* C14H4S12 in P-1, No. 2: r²SCAN+D3(BJ) V/N 15.1 A^3/atom [experimental value: volume 15.67 Å³/atom (292 K, diffraction)]
* La2Co2Ge in R-3m, No. 166: PBEsol V/N 23.7 A^3/atom
* rubidium bromide (RbBr) in R3m, No. 160: PET-MAD-S 1.6 (machine-learned potential) V/N 41.6 A^3/atom [experimental value: RbBr (Fm-3m): volume 40.65 Å³/atom (diffraction)]
* C8H24Al2N2 in P21/c, No. 14: r²SCAN+D4 V/N 8.9 A^3/atom [experimental value: volume 9.71 Å³/atom (293 K, diffraction)]
* In2GeSTe2 in P3m1, No. 156: optPBE-vdW V/N 28.5 A^3/atom
* TiPtGe in P4/nmm, No. 129, biaxial ε∥ = +1.5%, (001) plane: PBEsol V/N 18.4 A^3/atom
* In2Ga5PSb6 in R3m, No. 160, under an applied pressure of 1 GPa: r²SCAN V/N 28.8 A^3/atom
* Y5ScNi2Zn4 in C2/m, No. 12, biaxial ε∥ = +3%, (001) plane: PET-OMAD-S (machine-learned potential) V/N 20.8 A^3/atom
* tetragonal La327: r²SCAN+rVV10 V/N 12.3 A^3/atom [experimental value: La3Ni2O7 (Cmcm): volume 12.56 Å³/atom (diffraction)]
* Nb3W2 in I4/mmm, No. 139: r²SCAN V/N 17.0 A^3/atom
* C10H8BrP3O2 in P21/m, No. 11: rVV10 V/N 13.5 A^3/atom
* orpiment (arsenic trisulfide) in P21/c, No. 14, biaxial ε∥ = +2%, (010) plane: rev-vdW-DF2 V/N 23.4 A^3/atom [experimental value: unstrained As2S3 (P21/c): volume 23.14 Å³/atom (diffraction)]
* molybdenum sesquisulfide (Mo2S3) in P21/m, No. 11, biaxial ε∥ = +0.75%, (001) plane: GFN1-xTB (tight binding) (remark: doubtful: it relaxed to a cell whose proportions differ from the given one's by over 8%) V/N 18.9 A^3/atom [experimental value: unstrained Mo2S3 (P21/m): volume 16.48 Å³/atom (diffraction)]
* Rb2Cu2STe in Amm2: SCAN V/N 33.9 A^3/atom
* CoCu3 in Pmmn, No. 59: PBEsol (remark: not the ground state) V/N 11.1 A^3/atom
* AgAuNiSn in P3m1, No. 156, under an applied pressure of 2.5 GPa: AM05 V/N 16.6 A^3/atom